DFT results

Ba8 O17 Ti4 [No. 1] was studied in HSE06, where its theoretical energy band gap equals 5.77 eV.
Co3 N4 V1 [No. 215] was studied in HSE06, where its theoretical energy band gap equals 0.00 eV.
Al15 B1 Co16 [No. 13] was studied in r²SCAN, where its theoretical energy band gap equals 0.00 eV.
As1 Cd1 Rb1 [No. 194] was studied in r²SCAN+rVV10, where its theoretical energy band gap equals 0.18 eV.
Within HSE06, Cs4SnSe4 [Pnma] is found to have a theoretical energy band gap of 2.72 eV.
As4 Cs6 Mg5 S2 [No. 72] was studied in HSE06+D3, where its theoretical energy band gap equals 2.37 eV.
Within HSE06, Ag1 Cu2 P1 S4 [No. 31] is found to have a theoretical energy band gap of 2.43 eV.
Within HSEsol, Cu16Zn7InSn8NTe7Se24 [Cm] is found to have a theoretical energy band gap of 0.53 eV.
O5 Y2 Zr1 [No. 63] was studied in r²SCAN, where its theoretical energy band gap equals 4.80 eV.
Within HSE06, garnet-type Ca$_3$Zn$_3$Te$_2$O$_{12}$ is found to have a theoretical energy band gap of 4.29 eV.
Within HSE06, Al4 F30 In4 Ni1 Zn1 [No. 2] is found to have a theoretical energy band gap of 3.53 eV.
Within r²SCAN+D4, 1T'-TaTe2 [C2/m] is found to have a theoretical energy band gap of 0.00 eV. Experimentally, it has a band gap of 0 eV (metallic, no gap).
Na2 Nb1 O6 Ta1 [No. 146] was studied in HSE06, where its theoretical energy band gap equals 5.89 eV.
Within HSE06 with spin-orbit coupling, PbGeS4 [P21/c] is found to have a theoretical energy band gap of 2.49 eV.
Within HSE06, Li3 Nb2 O6 V1 [No. 63] is found to have a theoretical energy band gap of 1.89 eV.
Ga1 O2 Rb1 [No. 122] was studied in an optimally tuned hybrid with spin-orbit coupling, where its theoretical energy band gap equals 6.03 eV.